Simulation summary

[rev-vdW-DF2] yellow InCl: lattice constant a = 12.303 Å; vs experiment: a = 12.368 Å (diffraction)
[BLYP] AlB2-type MgB2: lattice constant a = 3.083 Å, lattice constant c = 3.559 Å; vs experiment: a = 3.086, c = 3.524 Å (powder, 298 K, X-ray diffraction)
[r²SCAN0] LiSrAl3N4 [P-1]: lattice constant a = 5.807 Å, lattice constant b = 7.434 Å, lattice constant c = 9.866 Å, cell angle α = 83.62 degrees, cell angle β = 76.83 degrees, cell angle γ = 79.59 degrees
[RPBE] BaTm2CuO5 [Pnma]: lattice constant a = 12.217 Å, lattice constant b = 5.694 Å, lattice constant c = 7.251 Å; vs experiment: a = 12.101, b = 5.628, c = 7.079 Å (diffraction, on the paper's own axes)
[rVV10] hexagonal Pd2Ge: lattice constant a = 6.827 Å, lattice constant c = 3.536 Å; vs experiment: a = 6.67 Å (C22)
[AM05] CuSe3Br [Pmna]: lattice constant a = 14.275 Å, lattice constant b = 4.990 Å, lattice constant c = 7.431 Å; vs experiment: a = 14.363, b = 4.488, c = 7.696 Å (diffraction, on the paper's own axes)
[DFT-PBEsol] perovskite ScTbO3: lattice constant a = 5.698 Å, lattice constant b = 7.873 Å, lattice constant c = 5.405 Å; vs experiment: a = 5.73, b = 7.916, c = 5.464 Å (orthorhombic perovskite, Pnma setting, powder X-ray diffraction, on the paper's own axes)
[DFT-r2SCAN] Ba2BiInS5 [Cmc21]: lattice constant a = 4.197 Å, lattice constant b = 18.570 Å, lattice constant c = 12.924 Å; vs experiment: a = 4.253, b = 18.252, c = 12.685 Å (293 K, diffraction, on the paper's own axes)
[MS2] NbBr5 [P-1]: lattice constant a = 6.835 Å, lattice constant b = 7.409 Å, lattice constant c = 9.936 Å, cell angle α = 109.57 degrees, cell angle β = 90.93 degrees, cell angle γ = 116.03 degrees
[DFT (LDA)] Heusler AlTiNi2: lattice constant a = 5.768 Å; vs experiment: a = 5.85 Å (L2_1 (Heusler))
[DFT-PBE] tetragonal InAgSe2: lattice constant a = 6.195 Å, lattice constant c = 12.067 Å; vs experiment: a = 6.102, c = 11.69 Å (chalcopyrite, 298 K)
[r²SCAN+rVV10] wurtzite-derived ZnSiN2: lattice constant a = 5.224 Å, lattice constant b = 6.241 Å, lattice constant c = 5.014 Å; vs experiment: a = 5.246, b = 6.28, c = 5.022 Å (powder XRD, on the paper's own axes)
[r²SCAN+D3] diamond-cubic Ge [Fd-3m]: lattice constant a = 5.648 Å; vs experiment: a = 5.66 Å (diamond)
[r²SCAN+D4] RbPSe6 [Pca21]: lattice constant a = 11.934 Å, lattice constant b = 6.931 Å, lattice constant c = 11.555 Å; vs experiment: a = 11.776, b = 6.858, c = 11.46 Å (293 K, diffraction, on the paper's own axes)
[AM05] MoSi2-type Al2Os: lattice constant a = 3.149 Å, lattice constant c = 8.306 Å; vs experiment: a = 3.162, c = 8.302 Å (MoSi2 type)
[vdW-DF2] Li2O [Fm-3m]: lattice constant a = 4.645 Å; vs experiment: a = 4.619 Å (antifluorite)
[r²SCAN0] paratellurite (TeO2): lattice constant a = 4.798 Å, lattice constant c = 7.731 Å; vs experiment: a = 4.81, c = 7.613 Å (paratellurite, tetragonal)
[HSE06+D3] lorandite (TlAsS2): lattice constant a = 6.037 Å, lattice constant b = 11.168 Å, lattice constant c = 12.114 Å, cell angle β = 104.44 degrees
[r²SCAN+D4] monoclinic Pb4B2O10S [P21/c, No. 14]: lattice constant a = 6.965 Å, lattice constant b = 15.837 Å, lattice constant c = 9.599 Å, cell angle β = 110.51 degrees
[DFT (LDA)] face-centered tetragonal In: lattice constant a = 3.165 Å, lattice constant c = 4.908 Å; vs experiment: a = 3.252, c = 4.946 Å (tetragonal, 299 K)
[r²SCAN+rVV10] cubic SiP2: lattice constant a = 5.715 Å; vs experiment: a = 5.691 Å (diffraction)
[r²SCANh] Mn5Si3-type Zr5Si3: lattice constant a = 7.987 Å, lattice constant c = 5.559 Å; vs experiment: a = 7.885 Å (hexagonal)
[vdW-DF-cx] orthorhombic Ag2GeS3 [Cmc21, No. 36]: lattice constant a = 11.599 Å, lattice constant b = 6.985 Å, lattice constant c = 6.463 Å; vs experiment: a = 11.788, b = 7.075, c = 6.343 Å (300 K, synchrotron powder XRD, on the paper's own axes)
[optB88-vdW] paraguanajuatite (Bi2Se3): lattice constant a = 4.195 Å, lattice constant c = 29.150 Å; vs experiment: a = 4.136, c = 28.615 Å (tetradymite-type)